Computed values

Silicon replacing arsenic (Si_{As}) (site 3 of 4) in ordered AlAs0.75Sb0.25 in Cm (substituted fraction x = 1/12) was studied in HSE06 (remark: doubtful: the cell isn't fully relaxed), where its calculated widest gap near the Fermi level equals 1.227 eV and its calculated gap between filled and empty levels equals 0.000 eV.
Within HSE06+D3, cadmium replacing mercury (Cd_{Hg}) in cinnabar (mercury(II) sulfide) in P3221 (8.33% Cd substitution) is found to have a calculated widest gap near the Fermi level of 2.267 eV and a calculated gap between filled and empty levels of 2.267 eV. In the lab, undoped HgS (P3121) shows a band gap of 2.1 eV (red form).
The neutral oxygen vacancy (V_{O}) (site 1 of 4) in RuPb3O6 in Cmc21 (40-atom simulation cell) was studied in r2SCANh, where its calculated widest gap near the Fermi level equals 1.629 eV, its calculated gap between filled and empty levels equals 1.629 eV, its net spin moment of the cell equals 8 μB and its largest spin moment on one atom equals 1.073 μB.
Within HSE06, the neutral tin vacancy (V_{Sn}) in MgIn2SnO6 in R3 (40-atom simulation cell) is found to have a calculated widest gap near the Fermi level of 1.204 eV, a calculated gap between filled and empty levels of 0.352 eV, a net spin moment of the cell of 4 μB and a largest spin moment on one atom of 0.675 μB.
Silicon replacing boron (Si_{B}) (site 3 of 5) in AlB5N6 in P3m1 (5% Si substitution) was studied in PBEsol, where its calculated widest gap near the Fermi level equals 1.095 eV and its calculated gap between filled and empty levels equals 0.000 eV.
chalcopyrite CdSiAs2 in I-42d was studied in DD-PBE0, where its calculated widest gap near the Fermi level equals 0.993 eV and its calculated gap between filled and empty levels equals 0.993 eV. In the lab, CdSiAs2 (I-42d) shows a band gap of 1.6 eV.
Within HSE06, bromine replacing oxygen (Br_{O}) in B1 burnt lime (substituted fraction x = 1/16) is found to have a calculated widest gap near the Fermi level of 5.020 eV and a calculated gap between filled and empty levels of 0.000 eV. In the lab, undoped CaO (rocksalt, Fm-3m) shows a band gap of 6.9 eV.
Zinc replacing lithium (Zn_{Li}) in orthorhombic LiVPO5 (substituted fraction x = 1/4) was studied in HSE03 (remark: doubtful), where its calculated widest gap near the Fermi level equals 1.283 eV.
Ni substituting for Al in ZnAl2O4 spinel in Fd-3m (1 in 16) was studied in HSE06, where its calculated widest gap near the Fermi level equals 2.442 eV, its calculated gap between filled and empty levels equals 1.214 eV, its net spin moment of the cell equals 1 μB and its largest spin moment on one atom equals 0.980 μB.
Within HSE06, Cd2Zn4STe5 in P1 is found to have a calculated widest gap near the Fermi level of 1.815 eV and a calculated gap between filled and empty levels of 1.815 eV.
Within PBEsol+U, neutral strontium on the titanium site (Sr_{Ti}) in antiferrodistortive strontium titanium trioxide (40-atom simulation cell) is found to have a calculated widest gap near the Fermi level of 1.888 eV and a calculated gap between filled and empty levels of 0.508 eV. As measured, undoped SrTiO3 (I4/mcm) has a band gap of 3.2 eV (single crystal, 4.2 K, spectroscopic ellipsometry).
Phosphorus replacing oxygen (P_{O}) (site 1 of 2) in Sc2CoSnO6 in R3 (substituted fraction x = 1/24) was studied in r2SCAN+rVV10, where its calculated widest gap near the Fermi level equals 0.810 eV and its calculated gap between filled and empty levels equals 0.810 eV.